First-principles data

crystal	symmetry	system	method	remark	result	experiment
Ti3Nb2Al11	P4mm	-	r²SCAN	-	density of states N(E) averaged over approximately EF ± 0.4 eV 0.365 states/eV per atom	-
NiGe	Pm-3m	-	MACE-MPA-0 (machine-learned potential)	-	c11 133.8 GPa; c12 109.4 GPa; c44 -9.33 GPa	-
LiInC12	P6/mmm	-	r²SCAN	-	density of states N(E) averaged over approximately EF ± 0.4 eV 0.215 states/eV per atom	-
Ta5P6	P6_3/mcm	-	PET-OMAD-S (machine-learned potential)	-	polycrystalline shear modulus in the Voigt-Reuss-Hill approximation 71.38 GPa; modulus of elasticity (Hill average) 174.8 GPa; c11 189.4 GPa; c12 66.11 GPa; c13 74.00 GPa; c33 149.6 GPa	-
beta-MnB	-	ferromagnetic	PBE	-	lattice parameter along the a axis 5.444 Å; b-axis lattice constant 2.980 Å; lattice constant c 4.114 Å; D_calc 6.544 g/cm³; mean nearest-neighbour distance 1.982 Å	MnB (Pnma): a = 5.539, b = 2.962, c = 4.127 Å (single crystal, 295 K, single-crystal X-ray diffraction, on the paper's own axes), density 6.2 g/cm³ (288 K)
CaCuO2	P4/mmm	-	SevenNet-0 (machine-learned potential)	-	polycrystalline shear modulus in the Voigt-Reuss-Hill approximation 58.06 GPa; modulus of elasticity (Hill average) 148.9 GPa; c11 268.3 GPa; c12 145.2 GPa; c13 30.11 GPa; c33 159.9 GPa	-
MnFe	P-6m2	-	PBEsol	-	lowest zone-centre optic mode frequency (negative when imaginary) 213.3 cm-1	-
SrZrO3	Pm-3m	on the lattice of SrTiO3	HSE06	-	calculated direct gap Eg,dir 5.286 eV	-
VNbS4	P2_1/c	-	HSE06+D3(BJ)	-	magnetic moment 0.3 μB/atom	-
SnZnSSe	P3m1	-	r²SCAN	-	calculated direct gap Eg,dir 1.436 eV	-
Pt4Si3Ge	Pm	+3% biaxial strain in the (001) plane	revTPSS	-	calculated energy band gap 0.0 eV	-
NbTa5	Cmmm	-	PET-OMAD-S (machine-learned potential)	-	polycrystalline shear modulus in the Voigt-Reuss-Hill approximation 23.33 GPa; modulus of elasticity (Hill average) 66.94 GPa	-
Sn8SSe7	Cm	at the lattice parameters of Ge8SSe7	RPBE	-	calculated energy band gap 0.0 eV	-
Ga2SbAs	P-4m2	[100]–[001] shear strain: +3.38%	LDA	-	mean nearest-neighbour distance 2.507 Å; minimum first-shell distance around As 2.456 Å; longest As bond length in the first coordination shell 2.491 Å	-
AlIn3O6	R3	under biaxial strain of +0.8% in the (0001) plane	PBE	-	average volume per atom 12 Å³ per atom	-
SnSi2Ge3	Cc	-	r²SCAN	-	lattice parameter along the a axis 7.007 Å; b-axis lattice constant 12.16 Å; lattice constant c 6.997 Å; D_calc 4.635 g/cm³; mean nearest-neighbour distance 2.432 Å; conventional unit cell angle β 109.2 °	-
Hg2SSe	R-3m	on the lattice of Cd2SSe	PBE	-	mean nearest-neighbour distance 2.787 Å; average distance from the Hg site to its 6 nearest neighbors 2.805 Å	-
Ti6SeS5	P-6m2	under biaxial strain of +1.5% in the (0001) plane	PW91	-	calculated energy band gap 0.0 eV	-
CuSb2GaTe5	P3m1	-	PBE+D3(BJ)	-	E_f -0.1 eV atom⁻¹	-
Sn2Ge3Si3	Cm	+0.5% uniaxial deformation along [100]	vdW-DF2	-	average volume per atom 28 Å³ per atom	-
MgZnO2	P3m1	-	WC	-	average volume per atom 12 Å³ per atom	-
GaPO4	C2221	+1.6% uniaxial strain along [010], other dimensions held	B3LYP	-	calculated direct gap Eg,dir 6.721 eV	unstrained GaPO4 (P3121): band gap 7.1 eV
Sn2GeSiO6	R3	-	SevenNet-l3i5 (machine-learned potential)	-	c44 1.45 GPa	-
BaNi2P2O8	R-3	+1.5% biaxial strain in the (10-10) plane	SevenNet-0 (machine-learned potential)	-	average volume per atom 13 Å³ per atom	unstrained BaNi2P2O8 (R-3): volume 11.91 Å³/atom (diffraction)
SnGeSi2O8	Pm	at 5 GPa	GW (G₀W₀@PBE)	-	calculated direct gap Eg,dir 4.369 eV	-
BaSrAl8	Cmmm	+0.8% uniaxial deformation along [100]	PBE	-	longest Sr bond length in the first coordination shell 3.614 Å; avg. transverse strain εT -0.153 %	-
Sn2GePb5	Pmm2	biaxially strained by +3% in the (001) plane, cell otherwise fixed	PBE	-	density of states N(E) averaged over approximately EF ± 0.2 eV 0.260 states/eV per atom; strain energy Es 13.55 meV atom⁻¹; mean in-plane normal stress in the tension-positive convention 1.685 GPa	-
Mg4CBr4	I4/mmm	-	PET-OMat-S (machine-learned potential)	-	c11 49.75 GPa; c12 79.61 GPa; c13 32.62 GPa; c33 83.43 GPa; c44 17.17 GPa	-
L12 Fe3Ni	-	-	revTPSS	doubtful	average vF 2.647 10⁵ m/s	-
RhCo	Pm-3m	-	r²SCAN	-	density of states N(E) averaged over approximately EF ± 0.2 eV 0.650 states/eV per atom; average vF 5.406 10⁵ m/s; spin polarisation in the vicinity of the Fermi level -75.36 %; largest atomic spin magnetic moment 2.246 Bohr magnetons	-
Ni3Cu3Sn2	R3m	-	PW91	doubtful: it includes the strain energy of another functional's geometry	E_f 0.0 eV atom⁻¹	-
Fe3CoPtNi	P4mm	-	LDA	doubtful	density of states N(E) averaged over approximately EF ± 0.2 eV 1.116 states/eV per atom	-